First-principles data

- Ba2GeSb2P2 [I212121]: r2SCANh volume 31.8 Å³/atom
- V₂MnF₆ [P4₂/mnm]: r2SCAN+U density ρ 3.93 g/cm^3, decomposition energy (negative if stable) 2 meV/atom
- alpha-SnSe [Pnma]: r²SCAN formation enthalpy -0.45 eV/atom [measured: formation enthalpy = -0.4662 eV/atom]
- Pt₂CuCaO₆ [Cmmm], temperature: 300: Boltzmann equation in r2SCAN+U (remark: without scattering by spins) r2SCAN+U direction-averaged lattice thermal conductivity κL at 300 K 39.9 W m⁻¹ K⁻¹, lattice thermal conductivity along the least conductive direction at 300 K (BTE, r2SCAN+U) 26.47 W m⁻¹ K⁻¹, ratio of maximum to minimum directional lattice thermal conductivity at 300 K from the Boltzmann transport equation with r2SCAN+U 2.26
- CuSc2PS2 [R3m], temperature: 300: Boltzmann equation in PET-MAD, on a structure that the potential relaxed and DFT didn't mean lattice thermal conductivity κL at 300 K (BTE, machine learning potential) 3.85 W m⁻¹ K⁻¹, lattice contribution to the thermal conductivity at 300 K, maximum over all directions (Boltzmann transport, machine-learnt potential) 4.11 W m⁻¹ K⁻¹, lattice thermal conductivity along the least conductive direction at 300 K (BTE, machine-learned potential) 3.34 W m⁻¹ K⁻¹, lattice thermal conductivity anisotropy ratio κ_max/κ_min at 300 K (BTE, machine-learned potential) 1.23, Tr(κL)/3 of the isotope-pure crystal at 300 K from the phonon Boltzmann equation with an ML interatomic potential 3.87 W m⁻¹ K⁻¹, MLIP-predicted mean relative line width of the phonon modes at 300 K from the Peierls-Boltzmann equation 2.50 %
- H₈SiBC₄N [P-1]: HSE calculated Eg 2.06 eV
- TiPbSr₂O₆ [P2₁/c]: r²SCAN magnetic moment per atom 0.00 μ_B/atom
- xenotime-type ScPO₄: r2SCAN+rVV10 bulk modulus 178 GPa
- Al₁₆Ba₈O₃₁ [C2]: r²SCAN formation enthalpy -3.27 eV/atom
- MgCu₂K₃F₉ [P4/nbm]: r²SCAN magnetic moment per atom 0.00 μ_B/atom
- Sr₂Ge₃O₈ [P-3]: r²SCAN magnetic moment per atom 0.00 μ_B/atom
- PdP(11-21) slab [P6₃/mmc]: r²SCAN surface energy per unit area 0.58 J/m^2
- tetragonal TaRbO₃: a fit to the RPA's screening (on r2SCAN's bands) inverse screening length 1.41 Å⁻¹
- Be₂Hf₃C₄(101) slab [Pnnm]: r²SCAN work function 3.11 eV
- ordered Zr₀.₇₅Ti₀.₂₅O₂(1-11) slab [P1]: r²SCAN surface energy per unit area 1.26 J/m^2
- skutterudite IrP₃: r²SCAN volume 16.3 Å³/atom